r²SCAN+D3(BJ) predicts that a two-dimensional (2D) nanosheet of monoclinic In3GaSe4 in Pm, #6 (N = 2 layers) has a calculated minimum direct band gap of 1.497 eV. PBE gives a (111) surface slab of magnesium germanide (around 11 angstroms thick, outermost magnesium swapped out for beryllium) a calculated minimum direct band gap of 0.646 eV. PBEsol gives the (110) rock-salt cesium iodide surface (13.5 Å thick layer) a calculated minimum direct band gap of 3.488 eV. When bulk CsI (Pm-3m) is measured, the band gap is 6.4 eV. PBE+D3 gives the (001) orthorhombic KO4Cl surface in Pnma, #62 (11.2 Å thick layer) a calculated minimum direct band gap of 5.412 eV. Measurements on bulk KO4Cl (Pnma) find a band gap of 6.0 eV (approximate value). HSEsol predicts that the (110) zinc-blende SiGe surface (3.9 Å film with H-terminated surfaces) has a calculated minimum direct band gap of 2.852 eV. PBE0@PBE gives a two-dimensional (2D) nanosheet of trigonal InGaS2 in P-3m1, #164 (N = 2 layers) a calculated minimum direct band gap of 3.084 eV. HSE06@PBE predicts that a two-dimensional (2D) nanosheet of hexagonal InGaTe2 in P6_3mc, #186 (N = 3 layers) has a calculated minimum direct band gap of 1.238 eV. HSE06 predicts that a sheet of rhombohedral Sb2Se3 in R-3m (2 layers) has a calculated minimum direct band gap of 0.682 eV. As measured, bulk Sb2Se3 (phase not stated) has a smallest direct gap of 1.17 eV (polycrystal, stoichiometric). PBEsol gives the (110) surface of rock-salt CsF in Fm-3m (12.8 Å film) a calculated minimum direct band gap of 4.432 eV. HSE06@PBE gives the (11-20) rhombohedral HgZnS2 surface in R3m, #160 (4.0 Å thick layer) a calculated minimum direct band gap of 2.818 eV. r²SCAN0+D4 predicts that alpha-quartz SiO2 in P3221 has a calculated minimum direct band gap of 9.118 eV. In experiments on SiO2 (P42/mnm), the optical gap is 8.75 eV (single crystal, 290 K, optical absorption threshold). LDA predicts that the (001) rock-salt sodium fluoride surface in Fm-3m, #225 (11.6 Å thick layer) has a calculated minimum direct band gap of 5.796 eV. As measured, bulk NaF (Fm-3m) has a band gap of 12.0 eV (298 K, approximate value).